DFT results

## hexagonal ZIS [#186], neutral vacancy on the S sublattice (next to 3 In and 1 Zn), cell size N_atoms = 42
HSE06@PBE results
computed widest band gap in the vicinity of the Fermi level: 1.067 eV
computed energy gap between occupied and unoccupied states: 1.067 eV
measured: undoped ZnIn2S4 (hexagonal, P63mc): band gap = 2.4 eV (powder, UV-vis diffuse reflectance)

## TiMo3Ga2C2 [P3m1]
MS1 results
remark: doubtful: it includes the strain energy of another functional's geometry
formation energy per atom: -0.3 eV per atom

## PtPdCo6Ti8 [#10]
EAM (force field) results
highest Gamma-point phonon wavenumber of the calculated cell: 292.5 cm^-1
excess enthalpy over a mechanical mixture of R-3m Ti4Co3Pt and R-3m Ti4Co3Pd: 0.866 meV atom⁻¹

## Co2FeW [#123], W-site Ti, 1 out of 8
DFT-r2SCAN results
substitution energy E_sub: -1.0 eV

## Bi5ZnSr8 [#82], neutral H at an interstitial site, cell size N_atoms = 28
DFT-r2SCAN results
electronic density of states near the Fermi level (within about 0.4 eV): 0.306 states/eV per atom

## Sn2Ge3Si3 [Amm2], Al substituting for Sn, 1 in 8
DFT-PBEsol results
substitution energy E_sub: 0.2 eV

## Ni4PtCo4 [#139], (110) surface, t_film = 21.2 Å
r2SCAN+rVV10 results
net magnetization: 1.2 Bohr magnetons per atom

## BiSn2In9 [#123], neutral In-on-Sn antisite, 24-site supercell, all Δμ = 0 relative to the elemental phases
DFT (LDA) results
remark: doubtful: it includes the strain energy of another functional's geometry
defect formation enthalpy ΔHf: -0.1 eV